Calculated properties

| compound | space group | system | method | remark | result | measured |
|---|---|---|---|---|---|---|
| BeTe3 | P-421m | - | PBEsol | doubtful: the cell is unstable against strain in DFT | C$_{11}$ 38.84 GPa; C$_{12}$ 68.62 GPa; C$_{13}$ 18.19 GPa; C$_{33}$ 24.80 GPa; C$_{44}$ 3.55 GPa | - |
| Sr$_2$RuZrO$_6$ | P4/mmm, no. 123 | at 8 GPa | PBE | - | atomic volume 12.9 Å³ per atom | - |
| Hg4CBr4 | I4/mmm | on the lattice of Cd4CBr4 | PBE | doubtful | mean density of states in a window of roughly ±0.2 eV centred on E$_F$ 0.167 states/eV per atom | - |
| NbW$_2$CN$_2$ | P3m1, no. 156 | at 8 GPa | PBEsol | - | atomic volume 12.0 Å³ per atom | - |
| CoAg$_2$Cu | Pmm2, no. 25 | under biaxial strain of +1.5% in the (001) plane | PBEsol | - | atomic volume 14.1 Å³ per atom | - |
| L12 Pt$_3$Sn | - | - | PBE | - | Θ$_D$ (elastic) 243.0 K | - |
| hexagonal CdTe | - | - | HSE06 | - | theoretical minimum vertical band gap 1.421 eV | CdTe (P63mc): band gap = 1.47 eV (film, UV-Vis absorption) |
| ScAlNb$_2$O$_8$ | C222, no. 21 | under biaxial strain of +1.2% in the (010) plane | r2SCAN | doubtful | CBM effective mass 0.53 mₑ | - |
| In$_4$Ga$_3$P$_2$As$_5$ | R3m, no. 160 | under biaxial strain of -2.4% in the (0001) plane | PBE | - | strain-induced change in total energy 11.83 meV/atom; mean in-plane stress σ$_∥$ (positive = tensile) -3.062 GPa | - |
| ZnCuRh$_4$O$_8$ | F$\bar{4}$3m, no. 216 | - | PBE+U | - | atomic volume 11.3 Å³ per atom | - |
| LiY3Pd2Ag2 | R-3m | - | PBE | - | atomic volume 23.4 Å³ per atom | - |
| Fe$_2$PS$_5$ | Imma, no. 74 | - | PBEsol | - | mean density of states in a window of roughly ±0.4 eV centred on E$_F$ 0.701 states/eV per atom; spin polarization near the Fermi level -6.06 %; largest on-site spin moment 0.863 μ_B | - |
| Pb$_2$SnTiO$_6$ | Pmm2, no. 25 | +2.25% [100]/[001] shear strain | PBE | doubtful | hole effective mass m$_h$* harmonically averaged over directions 0.691 mₑ | - |
| CdCl2-type NiI$_2$ | - | - | rev-vdW-DF2 | not the ground state | ρ 5.985 g/cm³; average nearest-neighbor distance 2.722 Å; a-axis lattice constant 3.919 Å; c lattice constant 19.56 Å; ⟨d⟩ from the I site to its 3 NNs 2.722 Å | density = 5.83 g/cm³ (hexagonal), a = 3.892 Å (CdCl2 type) |
| HfZr$_3$S$_8$ | Pmm2, no. 25 | - | PBE | doubtful | hole effective mass m$_h$* harmonically averaged over directions 0.367 mₑ | - |
| BaFe$_2$P$_2$O$_8$ | P$\bar{1}$, no. 2 | uniaxial [010] strain of +2.4%, laterally clamped | PBE | - | largest on-site spin moment 3.583 μ_B; strain-induced change in total energy 3.176 meV/atom; uniaxial stress σ (positive in tension) 3.671 GPa | unstrained BaFe2P2O8 (R-3): ordered moment = 5 μB (for Fe, powder neutron diffraction) |